Compound, Space group, Theory, Result, measured
CoCaO2, P6_3mc, r2SCAN+U, computed direct gap Eg^dir 2.75 eV, -
In2Hf2Se12P2, P-1, r2SCAN+rVV10, computed direct gap Eg^dir 1.19 eV, -
Cu2ReCl6, P-31c, HSE06, computed direct gap Eg^dir 2.34 eV, -
Mg2NF, R-3m, HSE06, computed direct gap Eg^dir 2.04 eV, -
γ-trititanium pentaoxide, -, r2SCAN+U, computed direct gap Eg^dir 0.10 eV, "Ti3O5 (C2/m): band gap = 0.3 eV (single crystal, 295 K, onset of optical conductivity from polarized reflectivity)"
Si3S7, P21/c, r2SCAN+rVV10, computed direct gap Eg^dir 2.58 eV, -
Na2MgSc2Te5, P3m1, r²SCAN, computed direct gap Eg^dir 1.31 eV; computed E_gap with SO coupling 0.50 eV, -
SnBe2Ag2S5, P2/m, r2SCAN+rVV10, computed direct gap Eg^dir 0.70 eV, -
HfWO5, Cc, r2SCAN+rVV10, computed direct gap Eg^dir 2.37 eV, -
TcPt2O6, P-31m, HSE06, computed direct gap Eg^dir 2.22 eV, -
Sr2GeO3, P3, r²SCAN, computed direct gap Eg^dir 2.94 eV, -
Be4Ge5Sb6Te, F-43m, HSEsol, computed direct gap Eg^dir 0.34 eV; crystallographic density Dx 5.45 g/cm3; energy above the lowest-energy combination of other phases 9 meV atom⁻¹, -
MoTiN3, C2/m, r²SCAN, computed direct gap Eg^dir 0.64 eV, -
TaTiAlN4, Pnma, r²SCAN, computed direct gap Eg^dir 1.50 eV, -
calcium titanium oxide (CaTiO3), R-3, B3LYP, computed direct gap Eg^dir 5.66 eV; crystallographic density Dx 3.65 g/cm3, "CaTiO3 (orthorhombic perovskite, Pnma): smallest direct gap = 3.5 eV (Gamma-Gamma, approximate); CaTiO3 (perovskite, Pnma): density = 4 g/cm³ (approximate)"
Li2B3O2N2F, Cmc2_1, HSE06, computed direct gap Eg^dir 7.78 eV, -